Computed values

With AM05, we obtain for wurtzite gallium(III) nitride (-1% strain applied along the [0001] axis) an atomic volume of 11.4 Å3/atom. As measured, unstrained GaN (P63mc) has a volume of 11.52 Å³/atom (diffraction). With LDA, we obtain for alpha-MoB2 (P6/mmm) (at 15 GPa) an atomic volume of 8.1 Å3/atom. Measurements on MoB2 (P6/mmm) at ambient pressure find a volume of 8.14 Å³/atom (diffraction). With LAK, we obtain for bcc tungsten an atomic volume of 16.5 Å3/atom. As measured, it has a volume of 15.85 Å³/atom (diffraction). With WC, we obtain for B2 HfRu (Pm-3m) an atomic volume of 16.6 Å3/atom. When it is measured, the volume is 16.77 Å³/atom (diffraction). Calculations on ordered Ga0.5Al0.5N (P3m1) (biaxial ε_∥ = -1.2%, (0001) plane) with PET-OMat-S (machine-learned potential) yield an atomic volume of 11.0 Å3/atom. Calculations on Hf2Ga (I4/mcm) with LDA yield an atomic volume of 18.7 Å3/atom. When it is measured, the volume is 19.74 Å³/atom (diffraction). Calculations on intermetallic Sr2Bi (I4/mmm) with r2SCAN yield an atomic volume of 39.5 Å3/atom. Experiment gives it a volume of 36.98 Å³/atom (diffraction). With PBE, we obtain for Ca2ZnN2 (I4/mmm) (at 16 GPa) an atomic volume of 14.1 Å3/atom. Experiment gives Ca2ZnN2 (I4/mmm) at ambient pressure a volume of 16.26 Å³/atom (diffraction). With PBEsol, we obtain for intermetallic TaTiMo (I4mm) an atomic volume of 16.3 Å3/atom. Calculations on rock-salt SiC (Fm-3m) with PBEsol yield an atomic volume of 8.2 Å3/atom. Experiment gives SiC (27-layer polytype, R3m) a volume of 10.34 Å³/atom (diffraction). Calculations on LaAuGa (P63/mmc) with r2SCAN yield an atomic volume of 23.8 Å3/atom. With PBE, we obtain for W2CSi (Pmm2) an atomic volume of 13.3 Å3/atom. Calculations on Ru2AlSi (P4/mmm) (1 + 1 superlattice) with SevenNet-0 (machine-learned potential) yield an atomic volume of 13.0 Å3/atom. With LDA, we obtain for MgAgSb (F-43m) an atomic volume of 21.9 Å3/atom. Experimentally, MgAgSb (I-4c2) has a volume of 22.27 Å³/atom (diffraction). Calculations on RbN3 (rubidium azide) (P4/mmm) with PBEsol yield an atomic volume of 19.2 Å3/atom. With PET-OMat-S (machine-learned potential), we obtain for α-quartz silicon dioxide an atomic volume of 13.3 Å3/atom. As measured, it has a volume of 13.03 Å³/atom (diffraction). With PBE, we obtain for zinc-blende cuprous chloride an atomic volume of 20.1 Å3/atom. When CuCl (F-43m) is measured, the volume is 19.90 Å³/atom (diffraction). With rigid-ion Morse (force field), we obtain for B1 quicklime (biaxial ε_∥ = +1.2%, (001) plane) an atomic volume of 13.9 Å3/atom. Experimentally, unstrained CaO (Fm-3m) has a volume of 13.97 Å³/atom (293 K, diffraction). Calculations on intermetallic LaCu2 (P6/mmm) (+0.8% strain applied along the [0001] axis) with r2SCAN yield an atomic volume of 20.7 Å3/atom. Experimentally, unstrained LaCu2 (P6/mmm) has a volume of 20.76 Å³/atom (diffraction). Calculations on rock-salt scandium arsenide (Fm-3m) (biaxial ε_∥ = -2%, (001) plane) with r2SCAN yield an atomic volume of 19.8 Å3/atom. In experiments on unstrained ScAs (Fm-3m), the volume is 20.39 Å³/atom (diffraction). With PBEsol, we obtain for zinc-blende ZnSe (F-43m) an atomic volume of 22.4 Å3/atom. Experimentally, it has a volume of 22.76 Å³/atom (diffraction). Calculations on ordered MoAs0.5P0.5 (P-6m2) with PBEsol yield an atomic volume of 14.9 Å3/atom. With r2SCAN, we obtain for Cu3Au-type TiPt3 an atomic volume of 15.1 Å3/atom. Measurements on it find a volume of 14.80 Å³/atom (diffraction). Calculations on ScGaAl2N4 (scandium gallium aluminum nitride) (P-42m) (biaxial ε_∥ = +3.6%, (001) plane) with PW91 yield an atomic volume of 12.2 Å3/atom.